1. perovskite-type YRh₃B: DFT (r2SCAN) volume 14.6 Å³ per atom; vs lab value: volume 14.44 Å³/atom (diffraction)